Be2Cl6Mg (space group P2_1/c); r²SCAN+rVV10; static dielectric constant κ 4.9
AgF7MgPb (space group Imma); r²SCAN; heat of formation -2.43 eV/atom
CuLi2 (space group I4/mmm); r²SCAN; ρ 2.95 g/cm^3; E_coh per atom 2.30 eV/atom; DOS(EF) 0.36 per eV per atom
Br2ClLa2N (space group Ibam); r²SCAN; net magnetization 0.00 μ_B/atom
CdHg2 (space group I4/mmm), (112) facet; r²SCAN; vacuum work function 4.13 eV
BeCs2GeSe4 (space group Fddd); HSE06; calculated smallest direct gap 3.04 eV
ordered K0.5Li0.5Br (space group Cmc2_1); r²SCAN (remark: without LO-TO splitting); top zone-centre optical mode 359 cm-1
niobium carbide (space group P6_3/mmc); r²SCAN; heat of formation -0.62 eV/atom; vs measured: NbC (Fm-3m): formation enthalpy = -33.2 kcal/mol (298 K)
CuPS (space group C222_1); r²SCAN; net magnetization 0.00 μ_B/atom
Ba3Ge2C6H3 (space group R3m); r²SCAN; intrinsic resistivity at 300 K 17.8 uOhm cm
Ba2Ge2O9Te (space group I222); r²SCAN; net magnetization 0.00 μ_B/atom
InLaPt (space group P-62m); anisotropic Eliashberg theory in r²SCAN; superconducting transition temperature from anisotropic Eliashberg theory with the r2SCAN functional 1.6 K
F6KRb2Tb (space group R3); PBEsol; volume per atom 20.1 Å3/atom
Ga2O5Si (space group Pnma); r²SCAN; conduction-band density of states effective mass 0.37 m_0; effective electron mass mn* in the direction of lowest mass 0.33 m_0; heaviest principal electron mass 0.41 m_0; energy of the next band above the CBM at the same k-point, relative to the CBM 2.68 eV; valence-band DOS effective mass 8.37 m_0; hole effective mass in the lightest direction 2.45 m_0
MoO3 (space group Cc); r²SCAN; volume per atom 13.6 Å3/atom; vs measured: MoO3 (Pnma): volume = 12.69 Å³/atom (diffraction)
Mg4S5Yb (space group R-3m); r²SCAN; net magnetization 0.00 μ_B/atom